Simulation summary

When Cr2SnO4 (R-3m) is calculated with r2SCAN+U, the bulk modulus is 32 GPa.
We ran r2SCAN on GaAl(BO₃)₂ (P2/c) and found that its bulk modulus is 221 GPa.
We ran r2SCAN+U on Cs₄NiVO₆ (P-1) and found that its bulk modulus is 20 GPa.
We ran r2SCAN on YCo3O6 (Cmcm) and found that its bulk modulus is 171 GPa.
We ran r2SCAN on Cs₂Au₅In₈ (P3m1) and found that its bulk modulus is 34 GPa.
We ran r2SCAN+U on MnAlBO4 (Pnma) and found that its bulk modulus is 176 GPa.
When CaAl₃(NO₂)F₁₂ (Cmcm) is calculated with r2SCAN+rVV10, the bulk modulus is 65 GPa.
We ran r2SCAN on ZrRhBi (P6₃mc) and found that its bulk modulus is 131 GPa.
When In₄GaN₅ (Pna2₁) is calculated with r2SCAN+rVV10, the bulk modulus is 154 GPa.
When TiAl₅ (P2/m) is calculated with r2SCAN, the bulk modulus is 95 GPa.
When La₄Si₃ (I-43d) is calculated with r2SCAN, the bulk modulus is 52 GPa.
When Th3Sb4 (I-43d) is calculated with r2SCAN, the bulk modulus is 82 GPa.
We ran r2SCAN on ZrV₂O₇ (C2/c) and found that its bulk modulus is 38 GPa. Experiment gives ZrV2O7 (Pa-3) a bulk modulus of 17 GPa (high-pressure synchrotron X-ray powder diffraction).
When CdSiN₂ (I-42d) is calculated with r2SCAN+rVV10, the bulk modulus is 196 GPa.
When K₂AgAu₂ (Cmce) is calculated with r2SCAN+rVV10, the bulk modulus is 38 GPa.
We ran r2SCAN on Cs₄CdGa₁₂Sb₆P₄ (Cm) and found that its bulk modulus is 50 GPa.